Simulation summary

crystal; symmetry; system; theory; remark; result; experimental value
A15 V3Pb; -; -; MS2; -; DOS near EF (about ±0.2 eV) 1.251 states/eV per atom; -
Na2Ni2O3F2; C2; -; PBE+U; -; "a-axis lattice constant 11.50 Å; cell length b 8.006 Å; cell parameter along the c axis 5.826 Å; ∠(a, c) of the conventional cell 91.50 °"; -
ScBi2InO6; R-3; -; mBJ; -; harmonic average of the effective mass of holes over crystal directions 2.540 mₑ; -
In4AsPSb2; Pm; uniaxially strained by -1% along [100]; PET-OMAD-S (machine-learned potential); -; "ΔE vs. the undeformed cell 0.369 meV per atom; uniaxial stress (tension positive) -0.364 GPa"; -
SrCaHf2O6; P4mm; -; DFT-r2SCAN; -; computed bandgap 4.25 eV; -
Bi5Sb3; R3m; +1.6% [11-20] uniaxial strain, lateral dimensions fixed; DFT-r2SCAN; -; "avg. NN distance rNN 3.015 Å; minimum first-shell coordination distance d_min of Sb 3.006 Å; largest Sb–ligand distance in the first coordination shell 3.018 Å"; -
Cs2RbYCl6; Fm-3m; -; DFT-PBE; doubtful; harmonic average of the effective mass of holes over crystal directions 3.030 mₑ; -
Nb2GeAs; P63/mmc; -; DFT-r2SCAN; -; "crystallographic density Dx 7.651 g cm⁻³; avg. NN distance rNN 2.593 Å; a-axis lattice constant 3.711 Å; cell parameter along the c axis 12.13 Å; average distance from the Ge site to its 6 nearest neighbors 2.560 Å"; -
α-GeTe; R3m; -; DFT-PBE; -; computed bandgap 0.55 eV; optical gap 0.5 eV
PbSrZr2O6; Pmm2; -; MACE-MPA-0+D3(BJ) (machine-learned potential); without LO-TO splitting; ω_max(Γ) 742 cm-1; -
YSc3In2N6; Pmm2; -; DFT (LDA); -; computed direct band gap 1.040 eV; -
C; Fd-3m; -; DFT-r2SCAN; -; computed bandgap 4.36 eV; band gap 5.5 eV (diamond, bulk)
silver tetrachloroaluminate; P-42c; -; DFT-r2SCAN; -; cell volume per atom 29.2 Å3/atom; -
Zn2HfSiO6; R3; -; PBE+U; -; effective mass of electrons 0.37 mₑ; -
Cr2O3; R-3c; -0.5% biaxial strain in the (11-20) plane; DFT-PBEsol; -; cell volume per atom 9.3 Å3/atom; unstrained Cr2O3 (R-3c): volume 9.65 Å³/atom (diffraction)
Hf2CrN3; I4/mmm; -; DFT-PBE; -; computed bandgap 0.00 eV; -
Ba2ZrTiO6; Fm-3m; -; SCAN; doubtful: it includes the strain energy of another functional's geometry; E_f -3.60 eV atom⁻¹; -
YNi5; P6/mmm; +2% biaxial strain in the (0001) plane; DFT-PBEsol; -; magnetic moment per atom 0.22 μB/atom; -
NbV2MoSe6; R3; -; PW91; doubtful; magnetic moment per atom 0.19 μB/atom; -
HgZn7SeTe7; Pm; -; Stillinger-Weber (force field); -; "shear modulus (VRH average) 21.84 GPa; Hill Young's modulus EH 58.11 GPa; ν_VRH 0.331; speed of sound (longitudinal, polycrystalline) 3.794 km/s; transverse sound velocity vt of the polycrystalline aggregate 1.908 km/s; elastic-constant Debye temperature TD 209.3 K"; -
ordered Cd0.5Hg0.5S; P3m1; uniaxially strained by -2% along [0001]; DFT-PBE; -; cell volume per atom 26.5 Å3/atom; -
LiBiPCl; Pmn2_1; -; DFT-PBEsol; -; cell volume per atom 22.9 Å3/atom; -
SnSi4C; P3m1; +1.6% biaxial strain in the (0001) plane; DFT-r2SCAN; -; strain along the (0001) plane normal -0.607 %; -
ordered Cd0.25Zn0.75S; Amm2; -; DFT-PBEsol; -; effective mass of electrons 0.15 mₑ; -
LuTaO4; P2/c; +1.5% biaxial strain in the (001) plane; DFT-PBE; -; average in-plane stress (σxx + σyy)/2 (tensile > 0) 3.688 GPa; -
AuScSSe; Pmm2; in the AuInSSe lattice; PBE+D3(BJ); -; computed bandgap 1.06 eV; -
Na2MnGe2O6; Fdd2; -; PBE+U; -; largest single-site spin moment (m_max) 4.580 μ_B; -
silicon diphosphate; P6_3/m; -; DFT-PBEsol; -; effective mass of electrons 0.54 mₑ; -
Sb2MnO5; Cmc2_1; -; PBE+U; -; cell volume per atom 13.7 Å3/atom; -
Al4PAs2Sb; Pmm2; -; DFT-PBE; doubtful: it includes the strain energy of another functional's geometry; E_f -0.41 eV atom⁻¹; -
Ga4N; Pm-3m; -; DFT (LDA); -; cell volume per atom 15.6 Å3/atom; -
VFeB8; P2/m; -; DFT-PBE; -; magnetic moment per atom 0.03 μB/atom; -